orthorhombic Ca2SiTe4 (Cmmm) was studied in MACE-MPA-0 (machine-learned potential), where its volume equals 35 Å³/atom.
HfTa4Mo (Amm2) was studied in DFT (r2SCAN), where its density of states within about 0.2 eV of the Fermi level equals 1.254 states/eV per atom.
Within HSEsol, a sheet of VCl3 is found to have a largest spin moment on one atom of 1.879 μB.
Within PET-OMAD-S (machine-learned potential), rhombohedral AlGa4NP4 (R3m) is found to have a lowest optical phonon at the zone centre (negative if imaginary) of 56.09 cm⁻¹.
orthorhombic Ag9Li (Pmmm) (in the unit cell of Ag9Cu) was studied in rev-vdW-DF2 (remark: doubtful: the k-mesh, or the interpolation on it, may be too coarse), where its density of states within about 0.2 eV of the Fermi level equals 0.258 states/eV per atom.
orthorhombic Ga2SbB2As5 (Imm2) was studied in DFT (r2SCAN), where its formation energy equals 0.0 eV/atom.
Within r2SCAN+rVV10, orthorhombic CH3Cl (Cmc21) (under 3 GPa) is found to have a volume of 9 Å³/atom.
tetragonal RhCuAl2 (P4/mmm) was studied in BEEF-vdW, where its lowest optical phonon at the zone centre (negative if imaginary) equals 122.7 cm⁻¹.
magnesium aluminium oxide spinel (Fd-3m) was studied in MACE-MPA-0 (machine-learned potential), where its volume equals 10 Å³/atom. In experiments on it, the volume is 9.87 Å³/atom (diffraction).
Within rev-vdW-DF2, trigonal Zr3S3Se2Te (P3m1) is found to have a volume of 25 Å³/atom.
monoclinic Bi2TaVO8 (P2/c) was studied in DFT (r2SCAN), where its volume equals 15 Å³/atom.
Within DD-RSH-CAM, MoS2 (P-6m2) is found to have a calculated smallest direct gap of 2.365 eV.
orthorhombic TiWMoCo (Imm2) (+0.5% strain applied along the [010] axis) was studied in DFT (r2SCAN), where its net magnetic moment equals 0.4 μB/atom.
monoclinic C6H2F4O2 (P21/c) (ε_biax = +1% in the (010) plane) was studied in PET-MAD-S 1.6+D3(BJ) (machine-learned potential), where its energy relative to the unstrained cell equals 0.264 meV/atom and its mean in-plane stress, positive in tension equals 0.343 GPa.
Within SevenNet-l3i5 (machine-learned potential), orthorhombic V2CrC2 (Cmc21) is found to have a volume of 10 Å³/atom.
trigonal MgLaNi2Sn2 (P-3m1) was studied in DFT (r2SCAN), where its density of states within about 0.2 eV of the Fermi level equals 0.602 states/eV per atom.
Within DFT (r2SCAN), tetragonal Hg2Zn5Te7 (I-4m2) is found to have an elastic constant C13 of 38.06 GPa, an elastic constant C33 of 65.38 GPa, an elastic constant C44 of 27.55 GPa, a Poisson's ratio (Hill average) of 0.306, a longitudinal speed of sound in a polycrystal of 3.436 km/s and a transverse speed of sound in a polycrystal of 1.816 km/s.
Within PBEsol+D3, rutile tin(IV) oxide is found to have a volume of 12 Å³/atom. When it is measured, the volume is 11.92 Å³/atom (diffraction).
orthorhombic Hg3MgS4 (Amm2) (sheared by +2.4% between the [001] and [010] axes) was studied in DFT (r2SCAN), where its energy relative to the unstrained cell equals 1.081 meV/atom and its shear stress equals 0.572 GPa.
Within PET-OMat-S (machine-learned potential), rhombohedral Pb2MgSn2Te5 (R-3m) (remark: without LO-TO splitting) is found to have a highest zone-center phonon frequency of 202 cm-1.
Within r2SCAN+D3(BJ), HfZr2Se6 (P-31c) (+1% biaxial strain in the (0001) plane) is found to have a lattice constant a of 6.598 Å, a lattice constant c of 12.30 Å, a density of 5.978 g/cm³, a mean distance to the nearest neighbour of 2.677 Å, a shortest distance from Zr to its first shell of neighbours of 2.697 Å and a longest distance from Zr to its first shell of neighbours of 2.697 Å.
Within DFT (r2SCAN), trigonal Cs2YScSe4 (P-3m1) (ε_biax = +2.4% in the (11-20) plane) is found to have a volume of 32 Å³/atom.
tetragonal CsRb2MnO4 (I-42m) (under 1.5 GPa) was studied in DFT (r2SCAN), where its net magnetic moment equals 0.2 μB/atom.
monoclinic Mn4HgS4Te (Cm) (in the unit cell of Cd4HgS4Te) was studied in DFT (r2SCAN), where its net magnetic moment equals 2.0 μB/atom.
monoclinic PbZnSe2 (C2/m) was studied in DFT (r2SCAN), where its formation energy equals -0.5 eV/atom.
Ba4Co4SiGe3 (I4mm) was studied in N12, where its volume equals 26 Å³/atom.
wurtzite zinc monosulfide (sheared by +3.6% between the [1-100] and [11-20] axes) was studied in hybrid DFT (HSE06), where its calculated smallest direct gap equals 3.273 eV, its hole mass (harmonic mean over directions) equals 0.502 m_e, its energy relative to the unstrained cell equals 2.633 meV/atom and its shear stress equals 1.202 GPa. As measured, unstrained ZnS (2H, P63mc) has a band gap of 3.91 eV (2 K, gap at Gamma). As measured, unstrained ZnS (P63mc) has a hole mass of 0.49 m_e (in the basal plane, top).
Ta3Co3Cu4 (P3m1) was studied in DFT (PBEsol), where its volume equals 13 Å³/atom.
Within hybrid DFT (HSE06), trigonal TiGe2O6 (P-31m) (in the unit cell of ZrGe2O6) is found to have a calculated band gap of 3.4 eV.
rhombohedral ScGa3Al3Sb7 (R3m) was studied in DFT (r2SCAN), where its mean electron effective mass equals 0.10 m_e.
trigonal Ba3P2O2Se6 (P-3m1) was studied in hybrid DFT (HSE06), where its calculated band gap equals 2.0 eV.
orthorhombic ScGa2 (Cmcm) was studied in LAK, where its density of states within about 0.2 eV of the Fermi level equals 0.516 states/eV per atom.